{"compound": "tetragonal Ge1 Li2 O4 Pb1", "space_group": "I-42m", "method": "HSE06", "formation energy [eV/atom]": -1.7}
{"compound": "monoclinic Bi5 S2 Se5", "space_group": "C2/m", "method": "r2SCAN+rVV10", "formation energy [eV/atom]": -0.4}
{"compound": "C40 HfSn2", "method": "r2SCAN", "formation energy [eV/atom]": -0.3}
{"compound": "NOCl", "space_group": "P21/c", "method": "rev-vdW-DF2", "formation energy [eV/atom]": -0.1}
{"compound": "Li3Sb2(BO3)3", "space_group": "P21/c", "method": "r2SCANh", "formation energy [eV/atom]": -2.1}
{"compound": "CaSnO3", "space_group": "Pnma", "method": "r2SCAN", "formation energy [eV/atom]": -2.5}
{"compound": "monoclinic B1 Fe2 Si2 Y2", "space_group": "C2/m", "method": "r2SCAN", "formation energy [eV/atom]": -0.6}
{"compound": "MgCdSe2", "space_group": "I-42d", "method": "r2SCAN+rVV10", "formation energy [eV/atom]": -1.1}
{"compound": "orthorhombic C1 Ga1 Ti3", "space_group": "Cmcm", "method": "r2SCAN", "formation energy [eV/atom]": -0.8}
{"compound": "Ca3Al3SbSi2O14", "space_group": "P321", "method": "r2SCAN", "formation energy [eV/atom]": -3.1}
{"compound": "monoclinic Al2 O4 Sr1", "space_group": "P21", "method": "r2SCAN0", "formation energy [eV/atom]": -3.4, "lab value": "formation enthalpy -2325 kJ/mol (298 K, Barin's thermochemical tables)"}
{"compound": "orthorhombic Ba5 Nb2 O10", "space_group": "Cmc21", "method": "r2SCANh", "formation energy [eV/atom]": -3.1}
{"compound": "FeSb3(PO4)6", "space_group": "R3", "method": "r2SCAN+U", "formation energy [eV/atom]": -2.2}
{"compound": "pyrochlore La2Hf2O7", "space_group": "Fd-3m", "method": "PBEsol", "formation energy [eV/atom]": -3.6}
{"compound": "tetragonal Mo3 Ta5", "space_group": "P4/mmm", "method": "r2SCAN", "formation energy [eV/atom]": -0.2}
{"compound": "tetragonal Cd1 Cl4 Cu2", "space_group": "I-42m", "method": "HSE06", "formation energy [eV/atom]": -0.9}
{"compound": "hexagonal Ca1 Cu2 Ni3", "space_group": "P6/mmm", "method": "r2SCAN", "formation energy [eV/atom]": -0.1}
{"compound": "orthorhombic Cu1 Se4 Tl1 Y2", "space_group": "Cmcm", "method": "HSE06", "formation energy [eV/atom]": -1.5}
{"compound": "Tm2Cr2C3", "space_group": "C2/m", "method": "r2SCAN", "formation energy [eV/atom]": -0.4}
{"compound": "cubic Co16 Zn7 Zr6", "space_group": "Fm-3m", "method": "r2SCAN", "formation energy [eV/atom]": -0.1}
{"compound": "orthorhombic Ag1 F1 Hg1 Te1", "space_group": "Pmma", "method": "r2SCAN", "formation energy [eV/atom]": -0.7}
{"compound": "cubic K3 Sr1", "space_group": "Pm-3m", "method": "r2SCAN", "formation energy [eV/atom]": 0.1}
{"compound": "ScInS3", "space_group": "Cmc21", "method": "HSE06+D3", "formation energy [eV/atom]": -1.4}
{"compound": "tetragonal Nb5 Si3", "space_group": "I4/mcm", "method": "r2SCAN", "formation energy [eV/atom]": -0.7, "lab value": "formation enthalpy -108 kcal/mol, or -0.585 eV/atom (298 K)"}
{"compound": "orthorhombic O5 Sc2 Sr2", "space_group": "Ima2", "method": "HSE06", "formation energy [eV/atom]": -3.3}
{"compound": "LiGdCuTe4", "space_group": "P4/nmm", "method": "r2SCAN", "formation energy [eV/atom]": -0.8}
{"compound": "W2B", "space_group": "I4/mcm", "method": "r2SCAN", "formation energy [eV/atom]": -0.3, "lab value": "formation enthalpy -66.9 kJ/mol (tetragonal, 298 K)"}
{"compound": "monoclinic Li2 O3 Ru1", "space_group": "C2/m", "method": "r2SCAN", "formation energy [eV/atom]": -1.7}
{"compound": "orthorhombic Cd1 Hg2 S1 Te2", "space_group": "Cmc21", "method": "HSE06+D3", "formation energy [eV/atom]": -0.3}
{"compound": "cubic Mg1 Rh2 S4", "space_group": "Fd-3m", "method": "r2SCAN", "formation energy [eV/atom]": -0.9}
{"compound": "monoclinic Ba2 Bi1 O6 Pb1", "space_group": "C2/m", "method": "r2SCAN", "formation energy [eV/atom]": -2.0}
{"compound": "orthorhombic Ag2 O3 Si1", "space_group": "P212121", "method": "r2SCAN", "formation energy [eV/atom]": -1.6}